{"formula": "sodium barium lanthanum bromide NaBaLaBr6", "sg": "P3", "case": "+1% (0001) biaxial strain", "xc": "hybrid DFT (HSE06)", "theoretical energy band gap [eV]": 5.2}
{"formula": "NaLiMoO4", "sg": "I-4", "xc": "RPA@r2SCAN", "formation enthalpy [eV atom⁻¹]": -2.1}
{"formula": "Ag", "sg": "Fm-3m", "case": "+1.5% (110) biaxial strain", "xc": "r2SCAN+D3(BJ)", "electronic density of states near the Fermi level (within about 0.2 eV) [states/eV per atom]": 0.261, "average Fermi velocity [10⁵ m/s]": 14.64}
{"formula": "C10H8", "sg": "P2_1/c", "case": "under 1.5 GPa pressure", "xc": "rVV10", "remark": "without LO-TO splitting", "highest-frequency Γ mode without LO–TO splitting [cm⁻¹]": 3131}
{"formula": "ST12 Ge", "xc": "vdW-DF-cx", "atomic volume [Å3/atom]": 21, "experimental value": "volume = 20.45 Å³/atom (diffraction)"}
{"formula": "BaRhO6I", "sg": "P312", "case": "under 5 GPa pressure", "xc": "DFT (r2SCAN)", "remark": "doubtful: two programs disagree under PBEsol", "CBM effective mass [m_e]": 1.21}
{"formula": "magnesium iron hydride Mg2FeH6", "sg": "Fm-3m", "xc": "DFT-PBEsol", "atomic volume [Å3/atom]": 7, "experimental value": "volume = 7.38 Å³/atom (diffraction)"}
{"formula": "CaLiP", "sg": "P63/mmc", "xc": "SCAN+rVV10", "atomic volume [Å3/atom]": 19}
{"formula": "AsSb", "sg": "C2/m", "xc": "WC", "theoretical energy band gap [eV]": 0.0, "experimental value": "AsSb (R3m): band gap = 0 eV (metallic, no gap)"}
{"formula": "HfTi3O8", "sg": "P422", "case": "on the lattice of HfZr3O8", "xc": "DD-PBE0+SOC", "photon energy at which the absorption coefficient reaches 10 μm⁻¹ [eV]": 3.383, "reflectivity at 589 nm [%]": 19.47, "n at 589 nm": 2.580, "imaginary part of the refractive index at 589 nm": 0.000, "n at 193 nm": 2.377, "imaginary part of the refractive index at 193 nm": 1.567}
{"formula": "Co-Sn-Al compound Co6Sn5Al", "sg": "Cmmm", "case": "treated as non-magnetic", "xc": "r2SCAN+rVV10", "electronic density of states near the Fermi level (within about 0.4 eV) [states/eV per atom]": 0.904}
{"formula": "Ta3Si5C8", "sg": "P3m1", "xc": "vdW-DF2", "electronic density of states near the Fermi level (within about 0.4 eV) [states/eV per atom]": 0.301}
{"formula": "Cd3Be2STe4", "sg": "Cm", "xc": "DFT-PBEsol", "isotropic shear modulus μ (Hill approximation) [GPa]": 21.56, "modulus of elasticity (Hill average) [GPa]": 56.55, "polycrystalline Poisson's ratio ν (Hill average)": 0.312, "polycrystalline P-wave velocity [km s⁻¹]": 3.761, "transverse acoustic velocity vT in polycrystalline form [km s⁻¹]": 1.968}
{"formula": "CeNi", "sg": "Pm-3m", "xc": "hybrid DFT (HSE06)", "theoretical energy band gap [eV]": 0.0, "experimental value": "CeNi (Cmcm): band gap = 0 eV (a metal, no gap)"}
{"formula": "indium aluminum telluride InAlTe2", "sg": "Cm", "case": "uniaxially strained by +3% along [100], zero transverse strain", "xc": "DFT (LDA)", "theoretical energy band gap [eV]": 0.7}
{"formula": "In3PAs2", "sg": "P4/mmm", "xc": "DFT (r2SCAN)", "atomic volume [Å3/atom]": 23}